Simulation summary

Calculations on a Va_Pd^0 center (4-fold site) in Sr2PtPd3Ga4 in P-4m2, tetragonal (supercell size: 30 atoms, reference: pure elements) with AM05 (remark: doubtful: it includes the strain energy of another functional's geometry) yield an E_f of 1.2 eV.
Calculations on Pb2Ta15O32 in R-3 with HSE06 yield a V/N of 13 Å3/atom.
With SCAN+rVV10, we obtain for the (10-10) ZrMoN2 surface in P31m, trigonal (15.1 Å thick layer) a workfunction of 3.5 eV.
With optB88-vdW, we obtain for Mo4BSi in P4/mcc (remark: doubtful: it includes the strain energy of another functional's geometry) a formation energy from the elements of -0.2 eV atom⁻¹.
Calculations on a sheet of TiSnPtS6 in Cm (1 layer) with r2SCAN+rVV10 yield an IP of 6.5 eV.
With PBEsol+SOC, we obtain for a Co_Te center in gamma-tellurium(IV) oxide (site fraction 1/8) a theoretical energy gap between occupied and unoccupied states of 0.529 eV.
With MACE-MPA-0+D3(BJ) (machine-learned potential), we obtain for Hg2SO4 in P2/c a V/N of 17 Å3/atom. Experimentally, it has a volume of 16.59 Å³/atom (295 K, diffraction).
Calculations on a neutral Pt vacancy in Mg2PtGaO6 in R3 (40-atom cell) with HSEsol+SOC (remark: doubtful: the run may have ended in a false, metastable or unconverged electronic or spin state) yield a near-Fermi-level density of states (DOS, window half-width ≈ 0.4 eV) of 0.250 states/eV per atom.